| formula | space group | case | method | V/N [Å3/atom] | expt. |
|---|---|---|---|---|---|
| TiNiGe | Pnma | at 3 gigapascals | PBE | 13.9 | - |
| WS3 | P4/nmm | at 6 GPa | LDA | 23.4 | - |
| Ni<sub>3</sub>AgMg<sub>4</sub> | Cmmm | - | PBEsol | 14.6 | - |
| Li<sub>2</sub>AuIn | F-43m | at 5 gigapascals | r²SCAN | 15.8 | Li2AuIn (F-43m) at ambient pressure: volume = 16.90 Å³/atom (diffraction) |
| ordered Hf<sub>0.5</sub>Zr<sub>0.5</sub>O<sub>2</sub> | I4<sub>1</sub>/a | ε_[001] = +1%, uniaxial | PBE | 11.5 | - |
| rocksalt cadmium oxide | - | - | SevenNet-l3i5 (machine-learned potential) | 13.7 | volume = 12.94 Å³/atom (diffraction) |
| GaSc3O6 | R3 | - | PBE | 11.5 | - |
| CrB-type nickel monoboride | - | - | PBEsol | 7.8 | volume = 8.02 Å³/atom (diffraction) |
| IrRhPd<sub>2</sub> | C2/m | - | MACE-MPA-0 (machine-learned potential) | 14.7 | - |
| PbZrO2Se | P4/mmm | at 7.5 GPa | PW91 | 18.0 | - |
| HfPtSe<sub>4</sub> | P2/m | (100) plane strained biaxially by +1.2% | PBE+D3(BJ) | 22.7 | - |
| GaPb | R-3m | - | PET-OMAD-S (machine-learned potential) | 25.1 | - |